Computed values

tetragonal ZnGaSnSb3 in I-42d, tetragonal by r²SCAN+rVV10 => formation energy from the elements -0.12 eV/atom
hexagonal Mn3Ni in P63/mmc, hexagonal by r²SCAN+DMFT at 600 K with a fixed double counting, paramagnetic, with an assumed rate for phonons => thermoelectric power calculated within DMFT at 600 K -2.2 uV/K
tetragonal Rb2CdSnS4 in I-42m, tetragonal, gap: own, wavelength: 589, thickness: 500 by r²SCAN with independent particles and HSEsol's gap, at 589 nm => refractive index n at 589 nm (below the direct band gap) 2.25, birefringence at 589 nm (if below the direct band gap) 0.196
LiPaPd6 in P4/mmm by Ziman's formula (on r²SCAN's electron-phonon coupling, with PBEsol's spin-orbit correction) => temperature coefficient of the phonon-limited resistivity at 300 K (r2SCAN, with any spin-orbit correction) 0.355 % per K
tetragonal Cr5B2P in I4/mcm, tetragonal by r²SCAN => formation energy from the elements -0.35 eV/atom
Fe8Al3 in R-3m by r²SCAN, from the optical spectrum => ω_p,intra 5.85 eV
orthorhombic Sr2CoO3 in Immm, orthorhombic by HSE06, on the structure from r²SCAN+U+rVV10 => high-frequency dielectric constant 4.07
orthorhombic Ca5Al2Bi6 in Pbam, orthorhombic by G0W0@r²SCAN => band narrowing at E_F from r2SCAN to G0W0 -10 %, r2SCAN+G0W0 occupied QP bandwidth 4.30 eV, Z(E_F) from r2SCAN-based G0W0 0.704
monoclinic In5Te6(010) surface in C2/m, monoclinic by r²SCAN+rVV10 => E_surf 0.42 J m⁻²
monoclinic Y2Nb2C3 in C2/m, monoclinic by r²SCAN => compression modulus 152 GPa
tetragonal BeSO4·4H2O in I-4c2, tetragonal by HSE06 => calculated direct gap E_g^dir 7.54 eV
orthorhombic Au3Al in Pmmn, orthorhombic by r²SCAN => compression modulus 139 GPa
NaBiTe2 in R-3m by HSE06 => 300 K lattice thermal conductivity (LTC) along a from the Peierls–Boltzmann equation using HSE06 1.05 W/m·K, lattice thermal conductivity along the b axis at 300 K from the Boltzmann transport equation with HSE06 1.05 W/m·K, HSE06 lattice thermal conductivity κ_lat in the c direction at 300 K from the phonon Boltzmann equation 0.57 W/m·K, κ-weighted median phonon MFP (HSE06, BTE, 300 K) 5.8 nm, average isotopically pure lattice thermal conductivity at 300 K (BTE, HSE06) 0.89 W/m·K, Γ_4ph/Γ_total of heat-carrying modes (300 K, BTE, HSE06) 14.9 %; vs experiment: NaBiTe2 (alloy, Fm-3m): thermal conductivity 0.64 W/(m K) (300 K)
Sr2PbO4 in Pbam, temperature: 300, mass of: Pb, mass: 53.0 by Boltzmann equation in r²SCAN, with Pb's mass set to 53 => relative coherence contribution to the lattice thermal conductivity at 300 K (BTE, r2SCAN, one element's mass changed) 4.50 %, 4-phonon to total scattering rate ratio τ_4ph⁻¹/τ_tot⁻¹ for heat-carrying modes with one element's mass rescaled (phonon BTE, r2SCAN, 300 K) 5.6 %, phonon mean free path at 50% cumulative lattice thermal conductivity at 300 K (BTE, r2SCAN, one element's mass changed) 47.7 nm, κ_L along a at 300 K (BTE, r2SCAN, one element's mass modified) 6.10 W/m·K, κ_L along b at 300 K (r2SCAN, phonon BTE, modified mass for one element) 6.08 W/m·K, lattice thermal conductivity along the c axis at 300 K (BTE, r2SCAN, one element's mass modified) 9.36 W/m·K
orthorhombic Ba3Al2Ge3 in Cmcm, orthorhombic by r²SCAN+rVV10 => formation energy from the elements -0.61 eV/atom
tetragonal Ag5Zn4(301) surface in I4/mmm, tetragonal by r²SCAN => electron work function 4.62 eV